DFT results

Crystal & Symmetry & Case & Theory & Remark & Result & expt. \\
\hline
BaZnB2O5 & C2 & - & HSE06 & - & calculated minimum direct band gap 5.93 eV & - \\
monoclinic Bi1 Pd2 Te3 & P2$_1$ & (001)-oriented surface & r²SCAN & - & workfunction 4.8 eV & - \\
monoclinic Al4 Ba6 O15 Sc2 & P2/c & - & r²SCAN & - & static k value 18 & - \\
tetragonal Ca1 Co2 Ge2 & I4/mmm & - & r²SCAN & the magnetic order is undecided & net spin moment 0.0 μB per atom & - \\
Th3RuTe2 & Cmcm & (111) surface & r2SCAN+rVV10 & - & workfunction 3.3 eV & - \\
monoclinic Ag16 Hf1 Se8 Sn7 Te16 & Pm & - & r2SCAN+rVV10 & - & compression modulus 45 GPa & - \\
cubic Be1 Cd3 Te4 & P$\bar{4}$3m & - & HSE06 & - & calculated minimum direct band gap 2.03 eV & - \\
orthorhombic Sb4 Sc5 Te1 & Immm & - & r²SCAN & - & formation enthalpy -1.2 eV atom⁻¹ & - \\
tetragonal zinc indium selenide (ZnIn$_2$Se$_4$) & I$\bar{4}$ & - & r2SCAN+rVV10 & - & shear modulus 20 GPa; modulus of elasticity 51 GPa & - \\
orthorhombic Ca1 Ge1 Sr1 & Pnma & - & G₀W₀@r2SCAN (with r2SCAN's spin-orbit coupling added) & - & calculated E$_g$^dir (G0W0+SOC) 1.03 eV; calculated difference between the direct and fundamental band gaps (G0W0+SOC) 0.02 eV & - \\
tetragonal O4 Sc1 Ti1 Tl1 & P4/nmm & - & r2SCAN+rVV10 & - & formation enthalpy -2.9 eV atom⁻¹ & - \\
rhombohedral Ca1 Hf3 N4 & R$\bar{3}$m & face: (0 0 1) & r²SCAN & - & area-weighted mean surface energy from the Wulff construction 1.45 J m⁻²; Wulff area fraction of the main facet family 91 %; flatness of the equilibrium crystal habit 1.09; elongation of the equilibrium morphology 1; degree of sphericity of the equilibrium crystal habit 0.83; 5 nm particle formation energy -1.704 eV atom⁻¹ & - \\
α-zirconium oxide phosphate & - & - & r²SCAN & - & cell volume per atom 13 Å³/atom & Zr2O(PO4)2 (Cmce): volume 13.06 Å³/atom (diffraction) \\
monoclinic C3 Cr2 Nb2 & C2/m & - & r2SCAN+rVV10 & - & cell volume per atom 11 Å³/atom & - \\
Cu6FeTiSe8 & P-42m & (100) surface & r²SCAN & - & workfunction 5.0 eV & - \\
tetragonal Hf5 Mo1 Si4 & P4/m & - & r²SCAN & - & cell volume per atom 17 Å³/atom & - \\
hexagonal Mn1 Nb1 Si1 & P$\bar{6}$2m & (11$\bar{2}$1)-oriented surface & r²SCAN & - & r2SCAN-calculated energy of nondissociative adsorption of H$_2$ -0.62 eV & - \\
orthorhombic Al6 Tc1 & Cmcm & - & r²SCAN & - & ρ 3.89 g/cm3; cohesive energy 4.26 eV atom⁻¹; DOS(E$_F$) 0.219 per eV per atom & density 3.83 g/cm³ (X-ray) \\
tetragonal Co2 Si1 Zn1 & P4/mmm & (102)-oriented surface & r²SCAN & on (102), next to Co and Zn & H$_2$O dissociated-state energy with the fragments next to each other (r2SCAN meta-GGA) -0.82 eV & - \\
rhombohedral Sc3 Si1 Te2 & R$\bar{3}$m & - & r²SCAN & - & net spin moment 0.0 μB per atom & - \\
triclinic Ge2 Mn13 & P$\bar{1}$ & - & r²SCAN & - & formation energy E$_f$ of the most favorable swap defect between two different elements 0.09 eV & - \\
monoclinic N1 O6 Ta3 & Cm & - & HSE06 & - & net spin moment 0.0 μB per atom & - \\
tetragonal spinel manganese orthotitanate & - & ion: H, by: interstitial, directions: 3 & a learned potential (on structures that it relaxed and DFT didn't) & - & energy barrier for interstitial hydrogen migration in three dimensions from a machine-learned interatomic potential 0.541 eV & - \\
SrLaGa3O7 & Cmm2 & - & DD-r2SCANH with spin-orbit coupling & - & energy by which the lowest direct gap exceeds the band gap with the DD-r2SCANH functional 0.00 eV & - \\